DFT results

Cu1 Mn1 O8 P2 (P-1)
functional: r2SCAN
volume: 11 Å³ per atom

Ba1 Co3 H2 O10 V2 (R-3m)
functional: r²SCAN+U
volume: 12 Å³ per atom
experiment: volume 11.82 Å³/atom (298 K, diffraction)

Au7 Ge2 K4 (R-3m)
functional: PBE
volume: 27 Å³ per atom
experiment: volume 25.47 Å³/atom (diffraction)

Au1 Na3 P2 (P-1)
functional: PBE
volume: 26 Å³ per atom

chalcopyrite LiInSe2
functional: HSE06
volume: 26 Å³ per atom

VAu2 (P6/mmm)
functional: PBE
volume: 17 Å³ per atom
experiment: VAu2 (Cmcm): volume 15.93 Å³/atom (diffraction)

Br1 F1 Pd1 (Pmmn)
functional: r²SCAN+rVV10
volume: 20 Å³ per atom

Nb2S9 (C2)
functional: HSEsol
volume: 28 Å³ per atom

N3 W1 Y1 (R3c)
functional: r2SCAN
volume: 12 Å³ per atom

Cu1 Mn1 P1 (P4_2/mmc)
functional: r²SCAN+rVV10
volume: 14 Å³ per atom

La2O2(CN2) (Fmmm)
functional: r2SCAN
volume: 16 Å³ per atom

Bi1 H3 La2 (C2/m)
functional: HSE06
volume: 19 Å³ per atom

Lu1 Na1 Se2 (R-3m)
functional: HSE06
volume: 25 Å³ per atom

Be15 Nb6 Ni8 (Fm-3m)
functional: r2SCAN
volume: 10 Å³ per atom

TmMg4Ir4 (I4/m)
functional: r2SCAN
volume: 17 Å³ per atom

I2 La2 Po1 (P-3m1)
functional: r²SCAN+rVV10
volume: 40 Å³ per atom